Formula, Space group, System, Method, V/N [Å³/atom], observed
Fe2PtNi2, "R-3m, #166", -, EAM (force field), 11.7, -
BiP, P63mc, -, r2SCAN, 31.6, -
FeCoPt, "P3m1, #156", -, EAM (force field), 12.3, -
SbBN2, "P-62m, #189", -, rev-vdW-DF2, 12.2, -
In2AlGaSSe3, "P3m1, #156", uniaxial [1-100] strain of +0.8%, PBE+D3(BJ), 26.1, -
Al3Co, "Pm-3m, #221", -, PET-OMat-S (machine-learned potential), 13.6, -
W2MoN3, "P-6m2, #187", -, PBEsol, 10.0, -
InSb-I, -, -, PBEsol, 34.7, volume 33.85 Å³/atom (diffraction)